DFT results

PBEsol+D3(BJ) run on Ga5P2As3 (I-4m2) finished: volume per atom = 21.4 Å³ per atom
HSE06+D3(BJ) run on AlB2N2P (P3m1) finished: volume per atom = 10.1 Å³ per atom
r²SCAN run on MoSi6Zr (P4/mmm) finished: volume per atom = 14.7 Å³ per atom
HSE06 run on AlGaNa2O4 (I-4) finished: volume per atom = 12.6 Å³ per atom
r²SCAN run on CsLiTe2Zn (I-4m2) finished: volume per atom = 31.7 Å³ per atom
PET-MAD-S 1.6 (machine-learned potential) run on CuLa3Se7Si (P63) finished: volume per atom = 25.7 Å³ per atom
PBEsol run on ordered Si0.5Sn0.5O2 (P21/c) finished: volume per atom = 9.8 Å³ per atom
WC run on AgCd4LaMg (P4/mmm) finished: volume per atom = 24.3 Å³ per atom
vdW-DF3-opt2 run on Ag2AlBa (R-3m) finished: volume per atom = 26.3 Å³ per atom
PBEsol+D3(BJ) run on Al2GaInP4 (Pmm2) finished: volume per atom = 21.3 Å³ per atom
HISS run on AgAu3In2Pd6 (Cm) finished: volume per atom = 16.5 Å³ per atom
PBEsol run on ordered Hf0.5Zr2.5N (C2) finished: volume per atom = 17.6 Å³ per atom
HSE06 run on Fe2Ga3Mn3Ni3Ru (Imm2) (remark: doubtful) finished: volume per atom = 13.0 Å³ per atom
r²SCAN run on MgPd2Al (Fm-3m) finished: volume per atom = 14.8 Å³ per atom
LDA run on AgF (P63/mmc), +2.4% biaxial strain in the (0001) plane (remark: doubtful: it relaxed to a cell whose proportions differ from the given one's by over 8%) finished: volume per atom = 13.1 Å³ per atom; vs experimental value: unstrained AgF (Fm-3m): volume = 14.89 Å³/atom (diffraction)
PBEsol run on Ca2La4NOSn2 (I4/mmm) finished: volume per atom = 24.4 Å³ per atom